Sn2Ge3S2Te3 [Cm], (010) surface, 4.1 Å film by DFT-PBEsol -> ionization potential 4.81 eV
Ga2AlN3 [Imm2] by WC -> computed largest E_g near the Fermi energy 2.524 eV, computed energy separation between the highest filled and lowest empty states 2.524 eV; vs lab value: Ga2AlN3 (alloy, P63mc): band gap = 4.09 eV (film, photoluminescence peak)
(001)-oriented titania-II surface, film thickness 9.8 Å by DFT-HSE06 -> computed bandgap 4.06 eV; vs lab value: TiO2 (Pbcn): band gap = 3.18 eV (powder, nanostructure, valence-loss EELS and UV-VIS diffuse reflectance)
(11-20)-oriented PbSnSSe surface [R3m], film thickness 4.2 Å by DFT (LDA) -> ionization potential 4.78 eV
SiCO4 [C2221] by DFT-PBEsol -> aggregate compressional wave velocity V_P 7.005 km/s, polycrystalline transverse sound velocity 4.749 km/s, θ_D from the mean sound velocity 712.1 K
TaNb2C3 (tantalum niobium carbide) [I4/mmm], (001) slab, film thickness 20.0 Å by DFT-r2SCAN -> DOS within ~0.2 eV of E_F 0.300 states/eV per atom
(100)-oriented tetragonal double perovskite Sr2GaSbO6 surface, film thickness 8.3 Å by DFT-r2SCAN -> surface energy 1.37 J m⁻²
Cu2ZnO4 (copper zinc oxide) [Fddd], Cd substitutional on Cu, 1 in every 8 substituted by DFT-PBE -> a 7.930 Å, cell length b 7.946 Å, length of lattice vector c 10.53 Å, average distance from the impurity site to the 4 nearest atoms 2.176 Å, ΔV_atom/V_atom 1.386 %
(11-20)-oriented Ga2AlAsSb2 surface [P3m1], film thickness 8.5 Å by DFT (LDA) -> ionization potential 4.98 eV
(001)-oriented B20 cobalt monosilicide surface, film thickness 6.6 Å by DFT-PBEsol -> surface energy 2.25 J m⁻²
rhombohedral LaAlO3 [R-3c], Cd substituting for Al, 1 in 8 by DFT-PBE (remark: doubtful: it includes the strain energy of another functional's geometry) -> energy of substitution 8.08 eV
La2CoNi intermetallic [R3m], (11-20) slab, film thickness 4.0 Å by DFT-PBEsol (remark: doubtful: it includes the strain energy of another functional's geometry) -> surface energy 1.29 J m⁻²
Cd4S3Se [P3m1], neutral Cu interstitial, 32-atom cell by DFT-r2SCAN -> maximum host-atom displacement 0.135 Å
FeSbAs [Pmn2_1], neutral missing Fe atom, relative to the pure elements, supercell of 24 atoms by DFT (LDA) -> defect formation energy 1.52 eV
Na3BSe2S [Cc] by DFT-r2SCAN -> Na3BS3–Na3BSe3 mixing energy (C2/c endmembers as reference) 1.207 meV/atom
NiRu [P4/mmm], (110) surface, 10.9 Å film by DFT-PBEsol -> DOS within ~0.2 eV of E_F 1.509 states/eV per atom